Computed values

When Mg0.5Zn0.5O (alloy) is measured, the band gap is 4.5 eV (film, metastable solid solution). We ran DFT (PBEsol) on MgZnO2 [P3m1] (under -4.5% of biaxial strain in the (0001) plane) and found that its calculated widest band gap in the vicinity of the Fermi level is 1.685 eV and its calculated highest occupied to lowest unoccupied eigenvalue gap is 1.685 eV.

Experiment gives undoped Ga2O3 (β, C2/m) a band gap of 4.8 eV (298 K). When a neutral Ga vacancy defect (4-fold site) in monoclinic Ga2O3 (supercell of 30 atoms) is calculated with DFT (PBEsol), the calculated widest band gap in the vicinity of the Fermi level is 2.052 eV and the calculated highest occupied to lowest unoccupied eigenvalue gap is 0.020 eV.

When 2H-AgCoO2 [P6_3/mmc] is calculated with r²SCANh, the calculated widest band gap in the vicinity of the Fermi level is 2.259 eV and the calculated highest occupied to lowest unoccupied eigenvalue gap is 2.259 eV.

When monoclinic SnSiGe2 [Pm] is calculated with r2SCAN meta-GGA, the calculated widest band gap in the vicinity of the Fermi level is 0.274 eV and the calculated highest occupied to lowest unoccupied eigenvalue gap is 0.274 eV.

When Zn replacing Al (next to 2 As and 2 P) in orthorhombic Al3P2As [Imm2] (1-in-15 replacement) is calculated with BLYP, the calculated widest band gap in the vicinity of the Fermi level is 1.563 eV and the calculated highest occupied to lowest unoccupied eigenvalue gap is 0.000 eV.

We ran PBE+D3(BJ) on a neutral Al-on-Bi antisite defect in tetragonal Al2SbBi [P-4m2] (supercell of 32 atoms) and found that its calculated widest band gap in the vicinity of the Fermi level is 0.541 eV and its calculated highest occupied to lowest unoccupied eigenvalue gap is 0.000 eV.

We ran vdW-DF-cx on a neutral Te vacancy (site 5 of 5) in Bi3SbSTe5 [P1] (30-atom cell) and found that its calculated widest band gap in the vicinity of the Fermi level is 0.217 eV and its calculated highest occupied to lowest unoccupied eigenvalue gap is 0.217 eV.

We ran r²SCAN0 on monoclinic Al2PAs [Pm] and found that its calculated widest band gap in the vicinity of the Fermi level is 2.984 eV and its calculated highest occupied to lowest unoccupied eigenvalue gap is 2.984 eV.

When P replacing S (site 5 of 6) in trigonal HgZn2S3 [P3m1] (1-in-18 replacement) is calculated with r2SCAN meta-GGA, the calculated widest band gap in the vicinity of the Fermi level is 0.583 eV and the calculated highest occupied to lowest unoccupied eigenvalue gap is 0.000 eV.

We ran PBEsol+D3 on InGaAl2N4 [P3m1] and found that its calculated widest band gap in the vicinity of the Fermi level is 1.234 eV and its calculated highest occupied to lowest unoccupied eigenvalue gap is 1.234 eV.

When a neutral N vacancy defect (next to 1 Al, 1 In and 3 Mg) in trigonal MgAlInTiN4 [P3m1] (supercell of 32 atoms) is calculated with HSEsol, the calculated widest band gap in the vicinity of the Fermi level is 1.066 eV, the calculated highest occupied to lowest unoccupied eigenvalue gap is 0.000 eV, the total spin magnetic moment of the cell is 0.999 μB and the maximum local spin moment is 0.235 μB.

We ran DFT-LDA on As replacing Se in a sheet of Sb2SeTe2 (in-plane ε_xx = ε_yy = +1.2%, 1/7 substitution) and found that its calculated widest band gap in the vicinity of the Fermi level is 0.433 eV and its calculated highest occupied to lowest unoccupied eigenvalue gap is 0.000 eV.

When a neutral Ga-on-Al antisite defect in tetragonal In2GaAlN4 [I-42m] (supercell of 32 atoms) is calculated with HSE06@PBE, the calculated widest band gap in the vicinity of the Fermi level is 1.593 eV and the calculated highest occupied to lowest unoccupied eigenvalue gap is 1.593 eV.

When a neutral O interstitial defect in β-Ge3N4 (supercell of 28 atoms) is calculated with HSE06 hybrid DFT, the calculated widest band gap in the vicinity of the Fermi level is 3.355 eV and the calculated highest occupied to lowest unoccupied eigenvalue gap is 3.355 eV.

When rhombohedral SnSi4C5 [R3m] is calculated with HSE06 hybrid DFT, the calculated widest band gap in the vicinity of the Fermi level is 1.721 eV and the calculated highest occupied to lowest unoccupied eigenvalue gap is 1.721 eV.

We ran DFT-LDA on a neutral H interstitial defect in monoclinic Al8As7Sb [Pm] (supercell of 32 atoms) and found that its calculated widest band gap in the vicinity of the Fermi level is 1.072 eV and its calculated highest occupied to lowest unoccupied eigenvalue gap is 0.000 eV.

Experiment gives Si0.5Ge0.5 (alloy, amorphous) an optical gap of 1.43 eV (film, hydrogenated a-Si,Ge:H, about 50 at.% Ge, magnetron sputtered, Tauc plot). We ran HSE06@PBE on rhombohedral SiGe [R-3m] and found that its calculated widest band gap in the vicinity of the Fermi level is 0.964 eV and its calculated highest occupied to lowest unoccupied eigenvalue gap is 0.964 eV.

We ran r2SCAN meta-GGA on orthorhombic Mg3Zn5O8 [Imm2] and found that its calculated widest band gap in the vicinity of the Fermi level is 2.194 eV and its calculated highest occupied to lowest unoccupied eigenvalue gap is 2.194 eV.

Experimentally, Mo2S3Se (alloy, P63/mmc) has an optical gap of 1.79 eV (1 layer, photoluminescence). We ran GFN1-xTB (tight binding) on orthorhombic Mo2S3Se [Pmm2] (remark: doubtful: it relaxed to a cell whose proportions differ from the given one's by over 8%) and found that its calculated widest band gap in the vicinity of the Fermi level is 0.734 eV and its calculated highest occupied to lowest unoccupied eigenvalue gap is 0.734 eV.

In experiments on ZrO2 (P21/c), the band gap is 5.5 eV. When anatase-type ZrO2 [I41/amd] is calculated with DFT (PBE), the calculated widest band gap in the vicinity of the Fermi level is 3.965 eV and the calculated highest occupied to lowest unoccupied eigenvalue gap is 3.965 eV.

Experiment gives InAs (F-43m) a band gap of 0.41 eV (12 K, photoluminescence). When InAs is calculated with HSE06 hybrid DFT, the calculated widest band gap in the vicinity of the Fermi level is 0.554 eV and the calculated highest occupied to lowest unoccupied eigenvalue gap is 0.554 eV.

When Al replacing Ni in ilmenite NiTiO3 [R-3] (1-in-8 replacement) is calculated with LDA+U, the calculated widest band gap in the vicinity of the Fermi level is 2.389 eV and the calculated highest occupied to lowest unoccupied eigenvalue gap is 0.000 eV.

We ran DFT (PBE) on alpha-CaAlF5 and found that its calculated widest band gap in the vicinity of the Fermi level is 7.132 eV and its calculated highest occupied to lowest unoccupied eigenvalue gap is 7.132 eV.

In experiments on undoped Mg2Si (Fm-3m), the band gap is 0.78 eV (optical indirect gap). When P replacing Si in beta-Mg2Si (1-in-8 replacement) is calculated with r2SCAN meta-GGA, the calculated widest band gap in the vicinity of the Fermi level is 0.248 eV and the calculated highest occupied to lowest unoccupied eigenvalue gap is 0.000 eV.